At the LDA level, hexagonal WMo2VTe8 (space group P-6m2, #187) (remark: doubtful: the moment doesn't fit the electron count, so bands are partly filled on this k-mesh) shows a maximum site-projected spin moment of 0.853 μ_B. According to PBEsol, a substitutional Pb impurity at the Sn site in cubic UNi4Sn (space group F-43m, #216) (1 in 4) has a lattice constant a of 6.962 angstrom, a ⟨d⟩ from the doped site to its 16 NNs of 2.939 angstrom and a relative change in mean atomic volume of 0.712 %. At the MACE-MPA-0 (machine-learned potential) level, monoclinic Pb3Sn3Te5Se (space group C2/m, #12) shows a bulk modulus B of 38 GPa. At the HSEsol level, monoclinic Nb6Si5 (space group C2/c, #15) shows a near-Fermi-level density of states (DOS, window half-width ≈ 0.4 eV) of 0.412 states/eV per atom. At the GAM level, a (100)-oriented slab of V3C (about 8 Å thick) shows a net spin moment of 0.32 Bohr magnetons per atom. At the r²SCAN level, beta-Mg2P2O7 (space group C2/m) shows an electron band mass of 0.47 m₀. At the HLE16 level, a substitutional S impurity at the O site in cubic Ba2IrZnO6 (space group Fm-3m, #225) (16.7% S) (remark: not the ground state) shows a calculated largest energy gap near the Fermi level of 0.561 eV and a calculated HOMO-LUMO energy gap ΔE_HL of 0.561 eV. At the HSE06 level, a substitutional Lu impurity at the Y site in tetragonal MgY2Sn9 (space group P4/mmm, #123) (1 in 4) shows a near-Fermi-level density of states (DOS, window half-width ≈ 0.4 eV) of 0.404 states/eV per atom. At the PBEsol level, the (11-20) facet of trigonal LaNiO6I (space group P312, #149) (7.8 Å film) shows a maximum site-projected spin moment of 0.698 μ_B. At the rVV10 level, RhPCl2 (space group P3m1) shows a cell volume per atom of 20.4 Å3/atom. According to HSE06, a substitutional Sr impurity at the K site in tetragonal K2MgSnTe4 (space group I-42m, #121) (1 in 8) has a calculated largest energy gap near the Fermi level of 1.444 eV and a calculated HOMO-LUMO energy gap ΔE_HL of 0.000 eV. According to PBEsol, tetragonal Pb4S2SeTe (space group P4mm, #99) has a cell volume per atom of 28.6 Å3/atom. According to r²SCAN, a neutral F-site vacancy in trigonal SrSnF6 (space group P312, #149) (24-atom cell) has a total spin moment per cell of 1 μ_B. According to r²SCAN+D3(BJ), a neutral Rh-site vacancy (site 4 of 4) in triclinic Rh7In3 (space group P-1, #2) (30-atom cell) has a near-Fermi-level density of states (DOS, window half-width ≈ 0.4 eV) of 1.007 states/eV per atom. According to HSE06, tetragonal Sr3Ga2O6 (space group I4/mmm, #139) has a lattice constant a of 3.853 angstrom, a cell length c of 20.22 angstrom, a density ρ of 5.511 g/cm³, an avg. NN distance r_NN of 2.076 angstrom and a shortest nearest-neighbor distance of 1.864 angstrom. At the r²SCAN+rVV10 level, SnGeS2 (space group P21/c) shows a cell volume per atom of 22.8 Å3/atom. According to PBEsol, neutral interstitial H in triclinic Cs2Hg3Ge2S8 (space group P-1, #2) (30-atom cell) has a maximum change in position of a host atom of 0.772 angstrom. At the PET-OMat-S (machine-learned potential) level, the (10-10) facet of rhombohedral Ru5Co (space group R32, #155) (6.6 Å film) shows a surface formation energy of 3.08 J/m^2. According to MVS, CoNi2Si3 (space group P4/mmm) has a near-Fermi-level density of states (DOS, window half-width ≈ 0.4 eV) of 0.419 states/eV per atom. According to HSE06, the (1 0 0) facet of tetragonal TaNi2Al5 (space group I4/mmm, #139) (3.9 Å film) has a calculated bandgap of 0.00 eV. According to r²SCAN, the (11-20) facet of trigonal HfZrSbAs (space group P-3m1, #164) (9.7 Å film) has a vacuum work function of 4.00 eV. At the HSE06 level, a neutral native Bi interstitial in cubic Cs2NaBiCl6 (space group Fm-3m, #225) (30-atom cell) shows a calculated largest energy gap near the Fermi level of 2.471 eV and a calculated HOMO-LUMO energy gap ΔE_HL of 0.000 eV. In experiments on undoped Cs2NaBiCl6 (Fm-3m), the optical gap is 3.1 eV (powder, diffuse reflectance). At the vdW-DF-cx level, monoclinic TaNbAs2Se2 (space group C2/c, #15) shows a ΔE_f of -0.59 eV/atom. At the PBEsol level, tetragonal RuPt4Pd3 (space group I4/mmm, #139) shows a cell volume per atom of 14.6 Å3/atom. At the HSE06 level, a substitutional Ru impurity at the Co site in cubic Co2FeSi (space group Fm-3m, #225) (1 in 16) (remark: doubtful) shows a total spin moment per cell of 47 μ_B. At the MS1 level, tetragonal PrZnSbO (space group P4/nmm, #129) shows a net spin moment of 0.51 Bohr magnetons per atom. At the PBEsol level, a substitutional Co impurity at the Fe site (next to 8 Fe and 4 Ni) in tetragonal MnFe6Pt2Ni (space group P4mm, #99) (8.33% Co) shows a lattice constant a of 2.656 angstrom, a cell length c of 16.80 angstrom, a ⟨d⟩ from the doped site to its 12 NNs of 2.502 angstrom and a relative change in mean atomic volume of -0.362 %. According to HSE06, a neutral Mg-site vacancy in tetragonal MgLaGa2Al (space group I-4m2, #119) (25-atom cell) has a near-Fermi-level density of states (DOS, window half-width ≈ 0.4 eV) of 0.317 states/eV per atom. At the N12 level, the (1 1 0) facet of cubic Cs2SiH6 (space group Fm-3m, #225) (11.8 Å film) shows a calculated E_g^dir of 2.293 eV. According to LDA, a substitutional Pt impurity at the Ir site (site 1 of 3) in orthorhombic Sr2MgIr4Sb3 (space group C222, #21) (1 in 12) has a near-Fermi-level density of states (DOS, window half-width ≈ 0.4 eV) of 0.566 states/eV per atom. According to EV93, a (10-10) film of Sc3As2S (about 10 Å thick ({211} on the underlying cubic axes), with In for the outermost Sc) has a near-Fermi-level density of states (DOS, window half-width ≈ 0.2 eV) of 0.178 states/eV per atom. According to LAK, a neutral Ca-site vacancy in rhombohedral CaGeO3 (space group R-3, #148) (40-atom cell, from the pure elements) (remark: doubtful: it includes the strain energy of another functional's geometry) has a ΔE_f of 9.20 eV.